Computed values

| Compound | Symmetry | System | Functional | Remark | Result | experimental value |
|---|---|---|---|---|---|---|
| CsRbFe4As4 | Cmmm | -1.2% biaxial strain in the (100) plane | LDA | - | total magnetic moment per atom 0.33 μ_B/atom | - |
| TiSiO4 | Cmmm | +0.8% biaxial strain in the (010) plane | PET-OMat-S (machine-learned potential) | without LO-TO splitting | top zone-centre optical mode 817 cm^-1 | - |
| ordered Sn1.5Ge1.5N4 | R3 | -0.8% biaxial strain parallel to (0001) | PBE | - | lattice parameter a 10.10 Å; length of lattice vector c 6.337 Å; density ρ 6.103 g/cm3; average nearest-neighbor distance 1.906 Å; shortest center-to-vertex distance in the N coordination polyhedron 1.844 Å; largest N–ligand distance in the first coordination shell 2.063 Å | - |
| platinum nickel silicide (PtNi3Si4) | Pm | - | PBEsol | - | volume per atom 12.7 Å^3/atom | - |
| sodium tantalum niobium oxide (Na2TaNbO6) | Pm | - | PBE0@PBE | - | calculated direct band gap 4.853 eV | - |
| rhenium molybdenum oxide (ReMoO6) | P4/mmm | +1% biaxial strain parallel to (001) | LDA | doubtful | shortest center-to-vertex distance in the Re coordination polyhedron 1.865 Å; largest Re–ligand distance in the first coordination shell 1.867 Å | - |
| Ru3HgC | Pm-3m | - | LAK | doubtful | volume per atom 14.5 Å^3/atom | - |
| wurtzite BeTe | P63mc | -3.6% biaxial strain parallel to (0001) | GW (G0W0 from LDA) | - | calculated direct band gap 3.772 eV | unstrained BeTe (F-43m): smallest direct gap = 4.1 eV (298 K) |
| hafnium zirconium titanium silicide (HfZr2TiSi4) | Pmm2 | pressurized to 12 GPa | WC | - | electronic density of states near the Fermi level (within about 0.2 eV) 0.463 states/eV per atom | - |
| zirconium nitride (ZrN) | P63/mmc | - | RPBE | doubtful | ⟨v_F⟩ 4.527 10⁵ m/s | - |
| barium strontium zinc oxide (BaSrZnO3) | Imm2 | - | CHGNet 0.3.0 (machine-learned potential) | without LO-TO splitting | top zone-centre optical mode 426 cm^-1 | - |
| lanthanum iron aluminum oxide (La2FeAlO6) | P4/mmm | - | r2SCAN | doubtful: it includes the strain energy of another functional's geometry | ΔE_f -3.15 eV per atom | - |
| Ge3Si3N8 | R3 | -1% biaxial strain in the (0001) plane | PBE | - | electron effective mass m* 0.35 m_e | - |
| GaAlNAs | P3m1 | lattice parameters set to GaAlNP values | PBE | - | electronic density of states near the Fermi level (within about 0.2 eV) 0.070 states/eV per atom | - |
| WZ InP | - | pressurized to 1.5 GPa | Vashishta (force field) | without LO-TO splitting | top zone-centre optical mode 366 cm^-1 | InP (zinc blende, F-43m) at ambient pressure: highest zone-centre phonon = 305 cm⁻¹ (single crystal, 300 K, Raman scattering) |
| CdHgSTe | R3m | -3% biaxial strain parallel to (0001) | PBE | - | min. optical phonon freq. at Γ (imag. as negative) 23.66 cm^-1 | - |